ordered In0.25Ga0.75Sb (space group P-4m2) / r2SCAN meta-GGA / lowest zone-center optical phonon frequency (negative if imaginary): 41.72 1/cm / average lattice thermal conductivity at 300 K: 16.12 W/m·K / in-plane (⊥ c) lattice thermal conductivity at 300 K: 17.57 W/m·K / κL along the c axis at 300 K: 13.24 W/m·K / isotopically pure lattice thermal conductivity κ_pure at 300 K, averaged over x, y and z: 16.33 W/m·K
ScPdAs (space group Pnma) / DFT (PBEsol) / formation energy: -1.18 eV atom⁻¹
ordered Na1.75Li0.25O (space group P-43m) / mBJ (remark: doubtful) / hole conductivity effective mass (directional harmonic mean): 3.617 m_e
Al2BiSbO8 (space group Immm) / DFT-LDA / formation energy: -2.30 eV atom⁻¹
Mg2NCl (space group P63/mmc) / HSE06 hybrid DFT / theoretical Eg^dir: 3.684 eV
ordered HgSe0.75Te0.25 (space group R3m), (11-20) plane strained biaxially by +2.4% / SG4 (remark: without LO-TO splitting) / highest Γ-point phonon frequency: 165 1/cm
BeZnSeTe (space group R3m) / HSE06 hybrid DFT / formation energy: -0.70 eV atom⁻¹
Cs2ZnCl2Br2 (space group I4/mmm) / HSE06 hybrid DFT / theoretical Eg^dir: 4.328 eV / modulus of rigidity (Hill average): 6.32 GPa / modulus of elasticity (Hill average): 16.52 GPa / C11: 24.62 GPa / C12: 9.96 GPa / C13: 8.60 GPa
InGaO3 II, +0.75% shear deformation between [0001] and [11-20] / r2SCAN meta-GGA / lowest zone-center optical phonon frequency (negative if imaginary): 86.75 1/cm / ⟨ε∞⟩: 4.094 / n_avg (long-wavelength limit, mean over directions): 2.023
NaPtPS4 (space group I4/mcm), at 1 GPa / r2SCAN meta-GGA (remark: without LO-TO splitting) / highest Γ-point phonon frequency: 579 1/cm
orthorhombic GdScO3, +3% strain along the [100] axis, no transverse cell relaxation / DFT (PBEsol) / maximum spin magnetic moment on a single atom: 6.856 μ_B / uniaxial tensile stress (negative in compression): 9.067 GPa
MgHfO3 (space group R3c) / MACE-MPA-0 (machine-learned potential) / average volume per atom: 11.7 Å³ per atom
AcKSe2 (space group R-3m), (0001) plane strained biaxially by -2% / DFT (PBEsol) (remark: without LO-TO splitting) / highest Γ-point phonon frequency: 152 1/cm
brownmillerite Sr2In2O5 (space group Ima2), +2% strain along the [001] axis, no transverse cell relaxation / HISS / theoretical Eg^dir: 3.015 eV
Mn3Pt (space group P4mm) / HSE06 hybrid DFT (remark: not the ground state) / average volume per atom: 15.8 Å³ per atom; vs measured: Mn3Pt (Pm-3m): volume = 14.08 Å³/atom (diffraction)
MoSTe (space group P-6m2) / vdW-DF3-opt2 / average volume per atom: 21.3 Å³ per atom
YFeOSe2 (space group C2/m) / DFT (PBEsol) / DOS near EF (about ±0.4 eV): 0.734 states/eV per atom / DOS spin polarization near EF: -66.88 % / modulus of rigidity (Hill average): 51.32 GPa / modulus of elasticity (Hill average): 132.7 GPa / highest Γ-point phonon frequency of the simulation cell: 498.3 1/cm / maximum spin magnetic moment on a single atom: 1.421 μ_B
NaLiSe (space group P4/nmm) / DFT (PBEsol) / electron effective mass: 0.23 m_e
VGa (space group Cmcm) / CHGNet 0.3.0 (machine-learned potential) (remark: without LO-TO splitting) / highest Γ-point phonon frequency: 231 1/cm
open-framework Si (Si24) (space group Cmcm), -0.8% uniaxial strain along [010] / DFT (PBEsol) / average volume per atom: 21.5 Å³ per atom; vs measured: unstrained Si (Fd-3m): volume = 20.02 Å³/atom (diffraction)
Nb2Pd (space group Fmmm), (100) in-plane biaxial strain of +1%, no out-of-plane cell relaxation / r2SCAN+rVV10 / DOS near EF (about ±0.2 eV): 0.697 states/eV per atom / ⟨vF⟩: 5.208 10⁵ m/s / total energy per atom referenced to zero strain: 4.303 meV per atom / direction-averaged in-plane stress σip (positive for tension): 4.062 GPa
CaMg2Te3 (space group Immm) / r2SCAN meta-GGA (remark: without LO-TO splitting) / highest Γ-point phonon frequency: 209 1/cm
ordered In0.25Al0.75P (space group Amm2) / DFT (PBEsol) / theoretical bandgap energy: 1.27 eV
La3Zn2Ga (space group P4/mmm), (100) plane strained biaxially by +0.75% / DFT (PBEsol) / average volume per atom: 25.4 Å³ per atom
SnPbCd2SeTe3 (space group Pm) / BEEF-vdW / average volume per atom: 36.3 Å³ per atom
anatase TiO2 (space group I41/amd), +1.5% uniaxial strain along [100], other dimensions held / r2SCAN meta-GGA / low-frequency dielectric constant: 58.7; vs measured: unstrained TiO2 (anatase, I41/amd): static permittivity = 31
HfNb2Si2C5 (space group R3m) / r2SCAN meta-GGA / formation energy: -0.06 eV atom⁻¹
Zr3ScSb2 (space group P-4m2) / DFT (PBEsol) / average volume per atom: 21.8 Å³ per atom
Sc4Ga3N7 (space group R-3m) / r2SCAN meta-GGA / electron effective mass: 0.35 m_e
Ga2AlP2As (space group I-4m2), at 2 GPa / SCAN / average volume per atom: 20.8 Å³ per atom
RaMgPH (space group P3m1), lattice parameters set to RaMgAsH values / r2SCAN meta-GGA / theoretical Eg^dir: 2.603 eV
Mo3N (space group R-3c) / DFT (PBEsol) / formation energy: -0.30 eV atom⁻¹